Calculated properties

| formula | space group | case | experiment | functional | theoretical band-gap energy [eV] |
|---|---|---|---|---|---|
| Cs4RbKAs2 | P-62m | - | - | HSE06 hybrid DFT | 0.48 |
| Li3VO4 | P2/c | -2% uniaxial strain along [010] | unstrained Li3VO4 (Pmn21): optical gap = 3.87 eV (single crystal, UV-visible transmission edge) | DFT-LDA | 2.28 |